orthorhombic Ga2BN2P (space group Imm2), +2% [001] uniaxial strain, lateral dimensions fixed; HSEsol; calculated smallest direct gap 2.184 eV
CdZnSeTe (space group P3m1), -4.5% biaxial strain in the (0001) plane, other dimensions held; B3LYP; calculated smallest direct gap 1.274 eV; energy relative to the unstrained cell 43.28 meV/atom; mean in-plane stress, positive in tension -5.359 GPa
rhombohedral Ge3Si7 (space group R3m), +0.75% biaxial strain parallel to (0001); rSCAN; calculated smallest direct gap 1.286 eV
trigonal HfTi3Si2C6 (space group P3m1), +0.75% biaxial strain parallel to (0001); HSE; calculated smallest direct gap 1.575 eV
Cs2Mg3Zr2S8 (space group P-1); DD-PBE0; calculated smallest direct gap 3.453 eV
cubic MgAl2Se4 (space group Fd-3m); evGW0@r2SCAN; calculated smallest direct gap 3.045 eV
bromellite (beryllium oxide), under 6 GPa pressure; HSE; calculated smallest direct gap 9.821 eV; vs expt.: BeO (wurtzite, P63mc) at ambient pressure: band gap = 10.6 eV
Bi2InO4F (space group C2/m); TASK; calculated smallest direct gap 3.562 eV
hexagonal CsLaS2 (space group P6_3/mmc); HSE; calculated smallest direct gap 3.608 eV
tetragonal RbNaMg2As2 (space group P4mm); PBE0; calculated smallest direct gap 2.111 eV; shear modulus (Hill average) 14.96 GPa; Young's modulus (Hill average) 36.75 GPa; elastic constant C11 71.08 GPa; elastic constant C12 5.20 GPa; elastic constant C13 12.56 GPa
tetragonal scheelite BVO, -2% biaxial strain parallel to (001); evGW@r2SCAN; calculated smallest direct gap 4.150 eV
hexagonal LaFBr2 (space group P6_3/mmc), fixed LaFI2 cell; r2SCAN+D3(BJ); calculated smallest direct gap 4.274 eV
trigonal In3Ga5Se5S3 (space group P3m1), under 1 GPa pressure; HISS; calculated smallest direct gap 2.009 eV
trigonal CsSnSb (space group P3m1); TM; calculated smallest direct gap 0.361 eV
cubic Ga3AlSb4 (space group P-43m); HSE; calculated smallest direct gap 1.001 eV
CsCaP (space group P4/nmm), -0.5% biaxial strain in the (001) plane; SCAN0; calculated smallest direct gap 3.461 eV